{"compound": "LiO", "space_group": "P-62m", "method": "DFT (LDA)", "calculated band gap [eV]": 1.8, "experiment": "LiO (P63/mmc): optical gap = 3.0 eV (powder, 295 K, UV/Vis diffuse reflectance)"}